DFT-LDA predicts that gamma-Mg₂GeO₄ has a volume per atom of 9.8 Å3/atom. In the lab, Mg2GeO4 (Fd-3m) shows a volume of 10.01 Å³/atom (diffraction).
MACE-MPA-0 (machine-learned potential) predicts that LiRuO₃ (space group No. 166) has a volume per atom of 13.3 Å3/atom.
r²SCAN+D3(BJ) predicts that C7H10O5 (space group P1) (at 1 GPa) has a volume per atom of 7.8 Å3/atom. When C7H10O5 (P1) at ambient pressure is measured, the volume is 8.71 Å³/atom (100 K, diffraction).
DFT (PBEsol) predicts that CsKIn₂F₆ (space group No. 146) (+2.4% (101̄0) biaxial strain) has a volume per atom of 19.5 Å3/atom.
DFT-LDA predicts that FePd₃ (space group No. 59) (parallel (FM) spin order) has a volume per atom of 13.5 Å3/atom.
r²SCAN+rVV10 gives Fe₄STe₃ (space group No. 99) (remark: doubtful) a volume per atom of 21.3 Å3/atom.
DFT (r2SCAN) predicts that NpB₁₂ (space group No. 225) has a volume per atom of 8.1 Å3/atom.
DFT (PBEsol) gives thortveitite (Sc₂Si₂O₇) (space group No. 12) (under 7.5 GPa pressure) a volume per atom of 11.0 Å3/atom. In experiments on Sc2Si2O7 (C2/m) at ambient pressure, the volume is 11.47 Å³/atom (diffraction).
DFT (r2SCAN) gives XA-type Fe₂CoSi a volume per atom of 10.8 Å3/atom.
DFT (PBEsol) predicts that KCNS (space group No. 57) (under uniaxial strain of +1% in the [100] direction) has a volume per atom of 20.6 Å3/atom. Experiment gives unstrained KCNS (Pbcm) a volume of 20.93 Å³/atom (diffraction).
DFT (PBEsol) predicts that KAuSe₂O₈ (space group No. 2) has a volume per atom of 18.3 Å3/atom.
PBEsol+U predicts that GdCuO3 (space group R-3c) has a volume per atom of 10.7 Å3/atom.
PET-OMat-S (machine-learned potential) predicts that WRu₄Al₃ (space group No. 139) has a volume per atom of 13.9 Å3/atom.
DFT (PBEsol) gives Ce₃Co₂Zn₂ (space group No. 12) a volume per atom of 19.4 Å3/atom.
EAM (force field) predicts that Co₄Pd₃Ni₂ (space group No. 12) has a volume per atom of 12.5 Å3/atom.
DFT (PBEsol) gives Sc4SnTe3 (space group Pm-3m) a volume per atom of 24.5 Å3/atom.
vdW-DF2 gives Ga₅Al₂P₃Sb₄ (space group No. 160) (+3% (0001) biaxial strain) a volume per atom of 29.4 Å3/atom.
hybrid DFT (HSE06) predicts that K4Cu2AsSb (space group Amm2) has a volume per atom of 30.9 Å3/atom.
SCAN predicts that PbTaNO₂ (space group No. 99) has a volume per atom of 13.8 Å3/atom.
DFT (PBEsol) predicts that BaZnCd6 (space group P4/mmm) (+1% biaxial strain in the (110) plane) has a volume per atom of 24.8 Å3/atom.
Stillinger-Weber (force field) predicts that Cd6S5Se (space group P31m) has a volume per atom of 25.3 Å3/atom.
hybrid DFT (HSE06) gives PdNi₂InSb (space group No. 156) (+2% (0001) biaxial strain) a volume per atom of 16.7 Å3/atom.
DFT (r2SCAN) gives double perovskite Ba₂FeMoO₆ a volume per atom of 13.1 Å3/atom. Experimentally, Ba2FeMoO6 (Fm-3m) has a volume of 13.13 Å³/atom (diffraction).
DFT (PBEsol) predicts that Ti4CoCu8Al3 (space group P4/mmm) has a volume per atom of 13.1 Å3/atom.
DFT (PBEsol) gives Mo2CoGe (space group F-43m) a volume per atom of 13.7 Å3/atom.
SevenNet-0 (machine-learned potential) predicts that Hf₂Ni₃CuAl₂ (space group No. 156) has a volume per atom of 14.7 Å3/atom.
hybrid DFT (HSE06) predicts that MgCdHg₂Se₄ (space group No. 121) (+3% (110) biaxial strain) has a volume per atom of 29.5 Å3/atom.
DFT (PBEsol) predicts that Ga₃Al₂N₄As (space group No. 8) has a volume per atom of 12.7 Å3/atom.
DFT (r2SCAN) gives SnCd3SeTe3 (space group Amm2) a volume per atom of 32.9 Å3/atom.
PET-OMat-S (machine-learned potential) gives FePd₅ (space group No. 65) a volume per atom of 14.9 Å3/atom.
DFT (r2SCAN) predicts that NbCu₃Al₂ (space group No. 194) has a volume per atom of 13.7 Å3/atom.
MS-B86bl gives chalcopyrite CuAlSe2 (space group I-42d) (+3% biaxial strain in the (100) plane) a volume per atom of 22.4 Å3/atom. Experiment gives unstrained CuAlSe2 (I-42d) a volume of 21.54 Å³/atom (diffraction).